First-principles data

When a (11-20) slab of trigonal MgHgSeTe in No. 156 (t_film = 8.9 Å) is calculated with DFT (PBEsol), the electron affinity (EA) is 4.43 eV. When the (100) surface of GeSiO4 in P-421m (8.7 Å film) is calculated with DFT (r2SCAN), the electron affinity (EA) is 5.42 eV. When a (001) film of NaCl (about 14 Å thick, with K for the outermost Na) is calculated with DFT (r2SCAN), the electron affinity (EA) is 0.37 eV. We ran HSE06@PBE on a (1 0 0) slab of orthorhombic indium(I) chloride (InCl) in No. 63 (t_film = 6.4 Å) and found that its electron affinity (EA) is 3.22 eV. When a (1 0 0) slab of orthorhombic InGaP2 in No. 31 (t_film = 8.0 Å) is calculated with DFT (PBE), the electron affinity (EA) is 3.71 eV. When the (10-10) surface of Cs2ZrF6 in P-3m1 (16.1 Å film) is calculated with DFT-LDA, the electron affinity (EA) is 0.74 eV. When the (100) surface of ScNbO4 in Pmn21 (5.1 Å film) is calculated with DFT (PBEsol), the electron affinity (EA) is 3.49 eV. We ran DFT (r2SCAN) on a (0 1 0) slab of monoclinic Sc2GeHfO7 in No. 8 (t_film = 13.2 Å) and found that its electron affinity (EA) is 2.50 eV. We ran HSE06@PBE on the (110) surface of SrMgSe2 in P4/mmm (5.9 Å film) and found that its electron affinity (EA) is 3.00 eV. When a (1 0 0) slab of tetragonal hafnium titanate (HfTiO4) in No. 119 (t_film = 5.9 Å) is calculated with WC, the electron affinity (EA) is 4.01 eV. When an ultrathin sheet of hexagonal tungsten disulfide (WS2) in No. 194 (number of layers: 2) is calculated with HSE06@PBE, the electron affinity (EA) is 3.59 eV. Experiment gives WS2 (R3m) an electron affinity of 3.62 eV (film, 1 layer, inverse photoemission with UPS). When a (11-20) slab of rhombohedral Cd5S3Se2 in No. 160 (t_film = 4.3 Å) is calculated with MS2, the electron affinity (EA) is 3.79 eV. We ran DFT-LDA on a (110) film of MgSiN2 (about 10 Å thick (on the ordered crystal's own axes), with Ge for the outermost Mg) and found that its electron affinity (EA) is 3.58 eV. When the (100) surface of RbKS3 in Cmc21 (11.0 Å film) is calculated with SCAN, the electron affinity (EA) is 3.06 eV. When the (11-20) surface of ScAuGe in P63mc (8.7 Å film) is calculated with WC, the electron affinity (EA) is 3.95 eV. When a (0 1 0) slab of monoclinic BiSbSeTe2 in No. 8 (t_film = 8.5 Å) is calculated with DFT (PBEsol), the electron affinity (EA) is 4.29 eV.